Calculated properties

Crystal & Symmetry & lab value & Method & Result \\
\hline
double perovskite Mn$_{2}$FeSbO$_{6}$ & - & - & HSE06 hybrid DFT & calculated least direct gap 2.26 eV \\
rhombohedral ordered PbSe$_{0.25}$S$_{0.75}$ & R$\bar{3}$m & - & HSE06 hybrid DFT & calculated least direct gap 0.79 eV; calculated band gap with spin-orbit coupling 0.27 eV \\
monoclinic Ca$_{2}$Sn$_{3}$O$_{8}$ & C2/m & - & HSE06 hybrid DFT & calculated least direct gap 4.60 eV; calculated band gap with spin-orbit coupling 4.33 eV \\
monoclinic Rb$_{3}$FeO$_{3}$ & C2/m & - & HSE06 hybrid DFT & calculated least direct gap 3.53 eV \\
Cu6CrO8 & Fm-3m & - & HSE06 hybrid DFT & calculated least direct gap 1.52 eV \\
orthorhombic HfZr$_{2}$N$_{4}$ & Cmcm & - & HSE06 hybrid DFT & calculated least direct gap 0.99 eV; density 8.21 g/cm³; energy above competing phases 58 meV/atom \\
tetragonal Ti$_{2}$SnO$_{6}$ & P4$_{2}$/mnm & - & HSE06 hybrid DFT & calculated least direct gap 3.27 eV \\
monoclinic SrB$_{2}$S$_{4}$ & P2$_{1}$/c & - & HSE06 hybrid DFT & calculated least direct gap 3.82 eV \\
tetragonal CaMgAsF & P4/nmm & - & HSE06 hybrid DFT & calculated least direct gap 2.02 eV \\
Ba3Sr4O7 & C2/m & - & HSE06 hybrid DFT & calculated least direct gap 4.09 eV; density 5.51 g/cm³; energy above competing phases 22 meV/atom \\
SrZn2N2 & P-3m1 & band gap 1.6 eV (powder) & r²SCANh & calculated least direct gap 1.60 eV; calculated band gap with spin-orbit coupling 1.60 eV; density 6.13 g/cm³; energy above competing phases -15 meV/atom \\
monoclinic Na$_{2}$Cu(SO$_{4}$)$_{2}$·6H$_{2}$O & P2$_{1}$/c & - & r²SCAN+U+rVV10 & calculated least direct gap 2.85 eV \\
Ba2SnS4 & P21/c & - & HSE06 hybrid DFT & calculated least direct gap 3.02 eV; calculated band gap with spin-orbit coupling 3.01 eV \\
monoclinic Cd$_{2}$Sn$_{2}$As$_{3}$P & C2 & - & HSE06 hybrid DFT & calculated least direct gap 0.45 eV; calculated band gap with spin-orbit coupling 0.38 eV; density 5.40 g/cm³; energy above competing phases 2 meV/atom \\
hexagonal SrGa$_{12}$O$_{19}$ (strontium hexagallate) & P6$_{3}$mc & - & HSE06 hybrid DFT & calculated least direct gap 3.98 eV \\
BaSiF6 & R-3 & - & r2SCAN meta-GGA & calculated least direct gap 8.87 eV \\
tetragonal Li$_{8}$Sb$_{2}$Te & I4/mmm & - & HSE06 hybrid DFT & calculated least direct gap 2.06 eV; calculated band gap with spin-orbit coupling 1.30 eV \\
delta-strontium metasilicate & - & - & HSE06 hybrid DFT & calculated least direct gap 6.19 eV; calculated band gap with spin-orbit coupling 6.19 eV \\
orthorhombic NaScZrO$_{4}$ & Pmc2$_{1}$ & - & HSE06 hybrid DFT & calculated least direct gap 5.49 eV \\
tetragonal Rb$_{2}$AlH$_{5}$ & P4/mmm & - & HSE06 hybrid DFT & calculated least direct gap 3.70 eV \\
monoclinic Cd$_{3}$AsI$_{3}$ & Pm & - & HSE06 hybrid DFT & calculated least direct gap 1.85 eV \\
tetragonal SrS$_{2}$ (strontium disulfide) & I4/mcm & - & HSE06 hybrid DFT & calculated least direct gap 3.03 eV \\
ZnAlSbTe & R3m & - & HSE06 hybrid DFT & calculated least direct gap 2.05 eV; calculated band gap with spin-orbit coupling 1.81 eV \\
Th3As2N2 & C2/m & - & HSE06 hybrid DFT & calculated least direct gap 1.35 eV \\
trigonal Cs$_{2}$Al$_{2}$Sb$_{2}$O$_{7}$ & P$\bar{3}$m1 & - & HSE06 hybrid DFT & calculated least direct gap 4.82 eV \\
tetragonal SrTe$_{2}$ & I4/mcm & - & r2SCAN meta-GGA & calculated least direct gap 1.65 eV \\
rhombohedral InSbTe$_{3}$ & R3m & - & HSE06 hybrid DFT & calculated least direct gap 0.87 eV \\
monoclinic NaCaBe$_{2}$(BO$_{3}$)$_{2}$F & Cc & - & HSE06 hybrid DFT & calculated least direct gap 7.31 eV \\
cubic Cs$_{2}$SiI$_{6}$ & Fm$\bar{3}$m & - & HSE06 hybrid DFT & calculated least direct gap 0.81 eV \\
orthorhombic Ba$_{2}$TeCl$_{2}$ & Pnma & - & r2SCAN meta-GGA & calculated least direct gap 2.12 eV \\
wolframite-type indium vanadate & - & - & HSE06 hybrid DFT & calculated least direct gap 3.04 eV \\
orthorhombic RbSc$_{2}$F$_{7}$ & Cmmm & - & HSE06 hybrid DFT & calculated least direct gap 8.37 eV \\